DFT results

1T-Nb2CS2 [P-3m1], sheet, 2 layers / LDA / electron work function 5.77 eV
NiAs-type PtBi [P63/mmc], (11-20) surface, 6.5 Å film / PBE / electron work function 4.45 eV
WRuO4 [Cmmm], (010) surface, 13.7 Å film / PBE / electron work function 5.39 eV
α-titanium(0001) surface, 11.5 Å thick / PW91 / electron work function 3.96 eV [measured: work function 4.45 eV (hcp, (0001) face)]
ZrTiN2 [P4/mmm], (110) surface, 6.6 Å film / PBEsol / electron work function 2.51 eV
Pt2Mo-type VNi₂(001) surface [Immm, #71], 7.5 Å thick / PBEsol / electron work function 5.02 eV
marcasite-type cobalt ditelluride(001) surface, 3.9 Å thick / PBE / electron work function 4.63 eV
tetragonal SnCuO₂ [P4mm, #99], two-dimensional (2D) nanosheet, number of layers: 3 / PBE+D3(BJ) (remark: doubtful) / electron work function 5.17 eV
Ni3Sn [P63/mmc], (0001) surface, 8.4 Å film / PBE / electron work function 4.57 eV
delafossite PdCoO₂(11-20) surface [R-3m, #166], 5.6 Å thick / r2SCAN / electron work function 4.81 eV [measured: PdCoO2 (R-3m): work function 7.8 eV (single crystal, (0001) face, scanning tunnelling microscopy)]
monoclinic ordered Sc₀.₇₅In₀.₂₅N(010) surface [C2/m, #12], 4.8 Å thick / PBEsol / electron work function 3.81 eV
titanium disilicide (TiSi₂), slab cut parallel to the (010) plane, roughly 10 Å in thickness, outermost Si sites occupied by Al / PBE / electron work function 4.42 eV
cubic BaPtAs(001) surface [P2₁3, #198], 10.1 Å thick / PBEsol / electron work function 3.28 eV
trigonal Ag₂PdSn(11-20) surface [P3m1, #156], 9.2 Å thick / r2SCAN / electron work function 4.33 eV
CsCl-type LiAg [Pm-3m], (110) surface, 6.7 Å film / LDA / electron work function 3.80 eV
hexagonal MnCo(11-20) surface [P-6m2, #187], 4.9 Å thick / PBEsol (remark: doubtful) / electron work function 4.56 eV
AlWRu [P3m1], (11-20) surface, 7.1 Å film / r2SCAN / electron work function 4.26 eV
orthorhombic Nb₂V₂CN₃(100) surface [Imm2, #44], 7.2 Å thick / PBE / electron work function 4.04 eV
cubic Li₃Cd(110) surface [Fm-3m, #225], 13.9 Å thick / r2SCAN+D3(BJ) / electron work function 3.27 eV
hexagonal WSiC₂(11-20) surface [P6₃mc, #186], 6.2 Å thick / PBE / electron work function 4.72 eV
orthorhombic RuNiSnSi(100) surface [Pmn2₁, #31], 7.4 Å thick / r2SCAN / electron work function 4.56 eV
monoclinic HfSnS₂Se₂ [Pm, #6], two-dimensional (2D) nanosheet, number of layers: 2 / rev-vdW-DF2 (remark: doubtful) / electron work function 6.27 eV
NiCu, slab cut parallel to the (001) plane, approximately 8 Å thick, {311} in cubic notation, with silver replacing the outermost copper / r2SCAN (remark: doubtful) / electron work function 4.26 eV
tetragonal KNi₂Se₂(100) surface [I4/mmm, #139], 7.7 Å thick / PBEsol / electron work function 3.84 eV